According to r2SCAN+rVV10, C₈H₁₀Ag₂N₆O₄S (space group C2/c) has a formation energy of -0.3 eV per atom. At the r2SCAN+rVV10 level, C₄H₁₀N₄O₆ (space group P2₁/c) shows an electron density of states mass of 12 m_e, an effective density of conduction states at 300 K of 1.1e+21 per cm³, a distance to the next conduction band of 0.00 eV, a hole mass of 5.2 m_e, a hole density of states mass of 8.3 m_e and an effective density of valence states at 300 K of 6e+20 per cm³. At the r2SCAN+rVV10 level, strontium lanthanum telluride (SrLa₂Te₄) (space group I4̄2d) shows a band centre from the valence band top (filled shells, Te 5p) of -1.91 eV. According to HSE06 hybrid DFT, barium zirconium oxide (BaZrO₃) (space group I4/mcm) has a theoretical band gap of 4.7 eV. Experiment gives BaZrO3 (perovskite, Pm-3m) a band gap of 5.0 eV (powder, optical spectroscopy).